Computed values

Task: estimate the DFT-HSE06 result for ZnCd₂S₃ [Cm, #8].
Answer: calculated largest energy gap near the Fermi level 2.276 eV and calculated energy gap between occupied and unoccupied states 2.276 eV

Q: What does WC give for a nanosheet of Ge₂Bi₂Se₅?
A: The calculated largest energy gap near the Fermi level is 0.598 eV and the calculated energy gap between occupied and unoccupied states is 0.598 eV.

Task: estimate the DFT-HSE06 result for the Se(O) defect (next to 1 Ti) in Ruddlesden-Popper TiSr₂O₄ [I4/mmm, #139] (dopant: Se, 12.5%).
Answer: calculated largest energy gap near the Fermi level 3.227 eV and calculated energy gap between occupied and unoccupied states 3.227 eV
As measured, undoped TiSr2O4 (Ruddlesden-Popper n=1 layered perovskite, tetragonal, I4/mmm) has a band gap of 3.33 eV (powder, UV-Vis diffuse reflectance).

Task: estimate the DFT-HSE06 result for the neutral Cuᵢ defect in Zn₂KCsAs₂ [P3̄m1, #164] (24 atoms per supercell).
Answer: calculated largest energy gap near the Fermi level 0.738 eV and calculated energy gap between occupied and unoccupied states 0.000 eV

Task: estimate the DD-RSH-CAM result for CuKS [P6₃/mmc, #194].
Answer: calculated largest energy gap near the Fermi level 2.367 eV and calculated energy gap between occupied and unoccupied states 2.367 eV

Task: estimate the DFT-HSE06 result for La3SO3 [R-3].
Answer: calculated largest energy gap near the Fermi level 3.063 eV and calculated energy gap between occupied and unoccupied states 0.930 eV

Task: estimate the r2SCAN+D3(BJ) result for a neutral F interstitial in NaSrVF6 [P312] (27-atom cell).
Answer: calculated largest energy gap near the Fermi level 2.542 eV and calculated energy gap between occupied and unoccupied states 0.000 eV

Task: estimate the DFT-HSE06 result for P substituting for As in IrAs3 [Im-3] (1 in 24).
Answer: calculated largest energy gap near the Fermi level 0.767 eV and calculated energy gap between occupied and unoccupied states 0.767 eV

Task: estimate the vdW-DF2 result for the neutral V(Ag) defect in Ag₂BaF₈ [I422, #97] (33 atoms per supercell).
Answer: calculated largest energy gap near the Fermi level 1.095 eV and calculated energy gap between occupied and unoccupied states 0.265 eV

Q: What does DFT (LDA) give for Ga7AlAs8 [P3m1]?
A: The calculated largest energy gap near the Fermi level is 0.453 eV and the calculated energy gap between occupied and unoccupied states is 0.453 eV.

Q: What does DSH give for the Te(S) defect in Pb₃SSe₂ [C2/c, #15] (site fraction 1/6)?
A: The calculated largest energy gap near the Fermi level is 0.754 eV and the calculated energy gap between occupied and unoccupied states is 0.754 eV.

Q: What does DD-PBE0 give for ZnMoO4 [P2/c]?
A: The calculated largest energy gap near the Fermi level is 3.977 eV and the calculated energy gap between occupied and unoccupied states is 3.977 eV.
In experiments on it, the band gap is 3.22 eV (wolframite).

Task: estimate the DFT-PBEsol result for the neutral V(Ti) defect in TiSi₄C₅ [I4̄, #82] (40 atoms per supercell) (remark: doubtful).
Answer: calculated largest energy gap near the Fermi level 0.572 eV

Task: estimate the HISS result for the neutral Rbᵢ defect in EuRbAsS₃ [P2₁/c, #14] (24 atoms per supercell).
Answer: calculated largest energy gap near the Fermi level 1.343 eV, calculated energy gap between occupied and unoccupied states 0.910 eV, net spin magnetisation per cell 27 Bohr magnetons and largest single-site spin moment (m_max) 6.907 Bohr magnetons
Experiment gives undoped EuRbAsS3 (P21/c) a band gap of 2.0 eV.

Q: What does DFT (LDA) give for the neutral V(Ti) defect in Ti₂FeO₅ [P1̄, #2] (32 atoms per supercell)?
A: The calculated largest energy gap near the Fermi level is 0.675 eV and the calculated energy gap between occupied and unoccupied states is 0.675 eV.

Q: What does DFT-HSE06 give for the neutral V(Ru) defect in NiRuTa₂Si₂ [R3m, #160] (24 atoms per supercell)?
A: The calculated largest energy gap near the Fermi level is 0.518 eV and the calculated energy gap between occupied and unoccupied states is 0.000 eV.

Q: What does DFT-PBEsol give for Ni substituting for Zn in Cu2ZnSiS4 [Pmn21] (1 in 4) (remark: doubtful)?
A: The calculated largest energy gap near the Fermi level is 1.168 eV.
Experimentally, undoped Cu2ZnSiS4 (orthorhombic, wurtzite-derived, Pmn21) has a band gap of 2.94 eV.

Task: estimate the DFT-PBEsol result for the P(S) defect (site 5 of 5) in Zn₂Cd₃S₅ [R3m, #160] (dopant: P, 20%).
Answer: calculated largest energy gap near the Fermi level 0.459 eV and calculated energy gap between occupied and unoccupied states 0.000 eV

Task: estimate the DFT-HSE06 result for the neutral Cuᵢ defect in VSbO₅ [C2/c, #15] (28 atoms per supercell) (remark: doubtful).
Answer: calculated largest energy gap near the Fermi level 0.831 eV

Q: What does HISS give for V₂Sr₃O₈ [R3̄m, #166]?
A: The calculated largest energy gap near the Fermi level is 6.247 eV and the calculated energy gap between occupied and unoccupied states is 6.247 eV.
Measurements on V2Sr3O8 (R-3m) find an optical gap of 3.85 eV (rhombohedral, fundamental absorption boundary, optical absorption).

Task: estimate the RS-DDH result for the P(O) defect in ZnMg₃O₄ [P4̄3m, #215] (site fraction 1/16) (remark: doubtful: the run may have ended in a false, metastable or unconverged electronic or spin state).
Answer: calculated largest energy gap near the Fermi level 1.977 eV, calculated energy gap between occupied and unoccupied states 0.000 eV and largest single-site spin moment (m_max) 0.352 Bohr magnetons

Q: What does DFT-r2SCAN give for the Rh(Nb) defect in ferroelectric NbLiO₃ [R3c, #161] (site fraction 1/8)?
A: The calculated largest energy gap near the Fermi level is 1.440 eV and the calculated energy gap between occupied and unoccupied states is 0.000 eV.
Measurements on undoped NbLiO3 (R3c) find a band gap of 4.0 eV (approximate).

Q: What does DFT-HSE06 give for a neutral Se vacancy (next to 1 As) in a sheet of AsSe2 (30-atom cell)?
A: The calculated largest energy gap near the Fermi level is 1.662 eV and the calculated energy gap between occupied and unoccupied states is 1.662 eV.

Q: What does DFT-HSE06 give for the neutral Bᵢ defect in Mg₃BN₃ [P4/mmm, #123] (56 atoms per supercell) (remark: doubtful)?
A: The calculated largest energy gap near the Fermi level is 1.004 eV.